- α-SnS, uniaxially strained by +1% along [001], zero transverse strain: hybrid DFT (HSE06) calculated band gap Eg 1.30 eV; vs experiment: unstrained SnS (herzenbergite, Pnma): band gap 1.1 eV (indirect)
- MoNiCuAl (Pmmm): DFT-PBEsol a 3.657 Å, cell length b 3.697 Å, c 3.798 Å, crystal density 7.926 g/cc, mean NN distance 2.600 Å, shortest Cu–neighbor distance in the first coordination shell 2.600 Å
- NaLiAl2Se4 (P4/mmm), on the lattice of NaLiSc2Se4: DFT (LDA) DOS within ~0.2 eV of EF 0.460 states/eV per atom
- ThSbS (P4/nmm), on the lattice of ThSbSe: DFT (r2SCAN) (remark: without LO-TO splitting) highest Γ-point phonon frequency 229 1/cm
- Cd2SSe (R3m), +1.5% biaxial strain in the (0001) plane: PBE+D3 harmonic average of the effective mass of holes over crystal directions 0.204 m0, E(ε) − E(0) 3.245 meV per atom, average in-plane stress (σxx + σyy)/2 (tensile > 0) 1.257 GPa
- Ba₂N (R3̄m): WC (remark: doubtful: it includes the strain energy of another functional's geometry) formation energy from the elements -0.49 eV/atom
- MnCoB₂ (Pmn2₁): WC magnetization M 0.49 μB per atom; vs experiment: Co0.5Mn0.5B (alloy, Pnma): saturation moment per atom 0.4245 μB (VSM)
- Sr₂TiSnO₆ (P4/mmm), strained +1.12% in shear between [001] and [100]: PET-OMAD-S+D3(BJ) (machine-learned potential) E(ε) − E(0) 0.465 meV per atom, shearing stress (τ) 1.077 GPa
- Ge₃Si₃N₈ (P6̄): PBE0@PBE calculated minimum direct band gap 5.106 eV
- Ba₂FeNbO₆ (P4/mmm), starting from the Amm2 structure: DFT (r2SCAN) formation energy from the elements -2.82 eV/atom
- TaNbAl₆ (C2/m), (001)-plane biaxial strain: +3.6%: DFT-PBEsol cell volume per atom 16.5 Å^3/atom
- monoclinic HfO₂ (P2₁/c), (010)-plane biaxial strain: +0.5%: DFT-PBEsol (remark: doubtful) harmonic average of the effective mass of holes over crystal directions 2.432 m0
- Cu₃Fe (Fm3̄m): AM05 formation energy from the elements 0.18 eV/atom
- hexagonal NiS, initial space group P63mc: DFT (r2SCAN) formation energy from the elements -0.37 eV/atom; vs experiment: formation enthalpy -0.481 eV/atom (NiAs type, 298 K)
- InGaAs2 (P3m1): DFT (LDA) formation energy from the elements -0.23 eV/atom
- Sr2RuNbO6 (P4/mmm), +2% uniaxial strain along [110]: DFT-PBE a 4.054 Å, c 7.955 Å, crystal density 5.910 g/cc, mean NN distance 2.142 Å, shortest Sr–neighbor distance in the first coordination shell 2.717 Å, d_max from Sr to its first coordination shell 2.969 Å